Task: estimate the HSE06@PBE result for W2CaBaO8 [I-4].
Answer: calculated smallest direct gap 6.146 eV

In experiments on Sn (Fd-3m), the volume is 34.19 Å³/atom (diffraction).
Task: estimate the LDA result for α-elemental tin.
Answer: volume 34.3 Å³/atom

Task: estimate the PBE result for Zn$_2$PBr [#166].
Answer: volume 19.7 Å³/atom

Q: What does MACE-MPA-0 (machine-learned potential) give for Mo$_3$WNb [#42] (-1% biaxial strain in the (001) plane)?
A: The volume is 16.0 Å³/atom.

Task: estimate the PET-MAD-S 1.6+D3(BJ) (machine-learned potential) result for Pt3S2Se4 [C2/m] (remark: doubtful: it relaxed to a cell whose proportions differ from the given one's by over 8%).
Answer: volume 20.3 Å³/atom

Task: estimate the LDA result for MoZrN$_2$ [#164] (P-3m1 order with 8% unlike pairs).
Answer: density of states within about 0.4 eV of the Fermi level 0.454 states/eV per atom

Q: What does PBE give for Ti$_3$YBa$_2$O$_8$ [#123] (+4.5% shear strain between [001] and [100])?
A: The calculated band gap is 0.00 eV.

Task: estimate the PET-OMat-S (machine-learned potential) result for Co2Cd2N [Cmmm] (remark: not the ground state).
Answer: shear modulus (Hill average) 24.67 GPa, Young's modulus (Hill average) 68.21 GPa, highest zone-centre vibration of the computed cell 465.3 cm⁻¹, Poisson's ratio (Hill average) 0.382, longitudinal speed of sound in a polycrystal 3.901 km/s and transverse speed of sound in a polycrystal 1.702 km/s

Task: estimate the r²SCAN result for Nb$_2$TaP$_3$ [#71].
Answer: density of states within about 0.2 eV of the Fermi level 0.640 states/eV per atom

Task: estimate the r²SCAN result for Ti$_5$Hf$_3$N$_8$ [#10].
Answer: energy of formation -1.96 eV/atom

Q: What does PBE give for Tl$_6$TeO$_6$ [#148] (+2.25% uniaxial strain along [1-100])?
A: The volume is 23.6 Å³/atom.

Task: estimate the PBE result for NbHfN$_2$ [#123] (remark: without LO-TO splitting).
Answer: top optical phonon 496 cm-1

Q: What does r2SCAN+rVV10 give for Pd$_3$Hf [#166]?
A: The density of states within about 0.4 eV of the Fermi level is 0.196 states/eV per atom.

Q: What does SCAN give for Ga$_5$Mo$_2$ [#127]?
A: The density of states within about 0.4 eV of the Fermi level is 0.442 states/eV per atom.

Q: What does r²SCAN give for HgZnTe2 [R3m] (+4.5% shear strain between [1-100] and [0001])?
A: The mean distance to the nearest neighbour is 2.711 Å, the shortest distance from Hg to its first shell of neighbours is 2.799 Å and the longest distance from Hg to its first shell of neighbours is 2.826 Å.

Task: estimate the PBE result for LaAuAl3 [I4mm].
Answer: density of states within about 0.2 eV of the Fermi level 0.266 states/eV per atom

Q: What does PET-OMat-S (machine-learned potential) give for PbHgS2 [P3m1]?
A: The energy of formation is -0.24 eV/atom.

Q: What does PBEsol give for a nanosheet of Bi$_2$PbTe$_4$?
A: The ionization energy is 5.42 eV.

Task: estimate the GFN1-xTB (tight binding) result for CuAg$_3$Cl$_2$Br$_2$ [#166] (at 3 GPa).
Answer: volume 20.9 Å³/atom

Q: What does rigid-ion Morse (force field) give for ilmenite magnesium metastannate (-0.5% biaxial strain in the (0001) plane)?
A: The volume is 11.4 Å³/atom.

Q: What does MACE-MPA-0 (machine-learned potential) give for MgCo6Ga6 [P6/mmm]?
A: The volume is 13.2 Å³/atom.

Q: What does r2SCAN+D3(BJ) give for TaW2MoS8 [P3m1] (+1.5% uniaxial strain along [1-100])?
A: The density of states within about 0.4 eV of the Fermi level is 0.165 states/eV per atom, the energy relative to the unstrained cell is 2.720 meV/atom and the uniaxial stress, positive in tension is 3.194 GPa.

Task: estimate the SCAN result for RhCu [P-6m2] (+2% biaxial strain in the (0001) plane) (remark: doubtful).
Answer: net moment 0.25 μB/atom

Task: estimate the SevenNet-0 (machine-learned potential) result for Al$_6$Pt$_3$Co [#156].
Answer: lowest optical phonon at the zone centre (negative if imaginary) 44.15 cm⁻¹

In the lab, SiC (P3m1) shows a volume of 10.35 Å³/atom (diffraction).
Task: estimate the GFN1-xTB (tight binding) result for 14H-carborundum [#156].
Answer: volume 11.3 Å³/atom

Task: estimate the HSE06@PBE result for double perovskite LiSr2ReO6 [Fm-3m].
Answer: calculated band gap 3.44 eV

Task: estimate the PBE+D3(BJ) result for Ta2Pt2SSe7 [Pm].
Answer: volume 20.6 Å³/atom

Q: What does MACE-MPA-0 (machine-learned potential) give for Co3Ta2Si4 [P-3m1]?
A: The shear modulus (Hill average) is 61.53 GPa, the Young's modulus (Hill average) is 165.7 GPa, the elastic constant C11 is 241.2 GPa, the elastic constant C12 is 134.9 GPa, the elastic constant C13 is 145.6 GPa and the elastic constant C33 is 301.0 GPa.

Task: estimate the r²SCAN result for ferroelectric lithium metatantalate (-1.5% uniaxial strain along [11-20]) (remark: without LO-TO splitting).
Answer: top optical phonon 920 cm-1

Task: estimate the r²SCAN result for InBAsSb [#160] (remark: doubtful).
Answer: density of states within about 0.2 eV of the Fermi level 0.298 states/eV per atom

Q: What does PET-OMat-S (machine-learned potential) give for rock-salt scandium monobismuthide?
A: The volume is 27.5 Å³/atom.

Task: estimate the AM05 result for GaInSTe [#6] (+1.6% biaxial strain in the (001) plane).
Answer: hole mass (harmonic mean over directions) 1.191 m_e